First-principles data

With PET-OMat-S (machine-learned potential), we obtain for BiVP$_2$Br$_2$ (space group No. 187) (remark: doubtful: it includes the strain energy of another functional's geometry) a formation energy of -0.32 eV atom⁻¹. Measurements on unstrained BP (sphalerite, F-43m) find a density of 2.97 g/cm³ (theoretical (X-ray) density). Calculations on zinc-blende BP (space group No. 216) (-1% uniaxial strain along [110]) with GGA-PBE yield a density of 2.976 g/cc, a mean NN distance of 1.959 Å, a d$_{min}$(B–first shell) of 1.959 Å, a longest B bond length in the first coordination shell of 1.968 Å and an average transverse strain of 0.113 %. With r²SCAN, we obtain for RuNiSi$_4$ (space group No. 166) (at 2.5 GPa) an electronic density of states near the Fermi level (within about 0.2 eV) of 0.315 states/eV per atom. Calculations on TaNbMo4 (space group F-43m) with GGA-PBEsol yield an electronic density of states near the Fermi level (within about 0.2 eV) of 1.154 states/eV per atom. With GGA-PBE, we obtain for SrTm$_2$Fe$_6$As$_6$ (space group No. 71) a cell parameter a of 3.983 Å, a lattice parameter b of 10.16 Å and a cell parameter along the c axis of 11.98 Å. Experiment gives SnSe2 (P-3m1) a volume of 25.74 Å³/atom (diffraction). Calculations on 1T-SnSe$_2$ (space group No. 164) with PBE+D3(BJ) yield a mean atomic volume of 25.6 A^3/atom. Calculations on SnGeBi$_2$Te$_5$ (space group No. 160) with rev-vdW-DF2 yield a cell parameter a of 4.351 Å, a cell parameter along the c axis of 54.49 Å, a density of 6.956 g/cc and a mean NN distance of 3.031 Å. With PET-OMat-S (machine-learned potential), we obtain for Hf$_2$MoN$_3$ (space group No. 71) (at 12 GPa) a mean atomic volume of 10.8 A^3/atom. Calculations on PtSi$_3$P$_2$ (space group No. 1) with LAK yield a calculated minimum vertical band gap of 1.580 eV. Calculations on Mn$_6$GaSn (space group No. 187) (spins alternating (0001) planes) with GGA-PBEsol yield a density of 8.562 g/cc and a mean NN distance of 2.520 Å. Calculations on AlBN$_2$ (space group No. 187) (at 8 GPa) with HSE06@PBE yield a calculated minimum vertical band gap of 3.276 eV. Calculations on KBiGe$_2$P$_4$ (space group No. 82) with HSE06@PBE yield a calculated band gap of 0.59 eV. Calculations on Co$_3$PtNi$_3$ (space group No. 160) (+2% uniaxial strain along [0001]) with GGA-PBE yield a magnetic moment of 1.03 μB/atom. With DFT-LDA, we obtain for AlBNP (space group No. 187) a calculated band gap of 0.56 eV. With PW91, we obtain for TiVO4 (space group I-4m2) (+1.2% biaxial strain in the (001) plane) a magnetic moment of 0.17 μB/atom. With GGA-PBE, we obtain for Ta$_3$GeSi$_5$ (space group No. 8) (on the lattice of W3GeSi5) a mean NN distance of 2.623 Å and a ⟨d⟩ from the Ta site to its 10 NNs of 2.650 Å. Calculations on MoAg (space group No. 65) (+2.25% shear strain between [010] and [100]) with GGA-PBEsol yield a lowest zone-center optical phonon frequency (negative if imaginary) of 71.63 1/cm. With GGA-PBEsol, we obtain for Ti3NbCo8 (space group R3m) (-1.5% biaxial strain in the (11-20) plane) a mean atomic volume of 11.7 A^3/atom. Calculations on SrBaHfZrO$_6$ (space group No. 123) with GGA-PBEsol (remark: doubtful) yield a hole effective mass (harmonic mean over directions) of 1.203 mₑ. Calculations on Al3PAs2 (space group Imm2) with revPBE yield a calculated band gap of 1.48 eV. With GGA-PBEsol, we obtain for LiCdCoF$_6$ (space group No. 163) (no spin) a mean atomic volume of 11.4 A^3/atom. In the lab, WS2 (P63/mmc) shows a bulk modulus of 61 GPa. Calculations on WS$_2$ (space group No. 194) with DFT-LDA yield a bulk modulus B$_0$ of 62 GPa. Calculations on Cs$_2$ZnSeSO$_6$ (space group No. 166) (R-3m order with 0% unlike pairs) with MACE-MPA-0 (machine-learned potential) yield a formation energy of -1.53 eV atom⁻¹. With PET-OMat-S (machine-learned potential), we obtain for Cd3Zn3TeS2Se3 (space group P31m) a G$_H$ of 19.73 GPa, an E$_{Hill}$ of 52.24 GPa, an elastic stiffness coefficient c$_{11}$ of 74.80 GPa, an elastic stiffness coefficient c$_{12}$ of 38.36 GPa, an elastic stiffness coefficient c$_{13}$ of 30.98 GPa and an elastic stiffness coefficient c$_{33}$ of 96.35 GPa.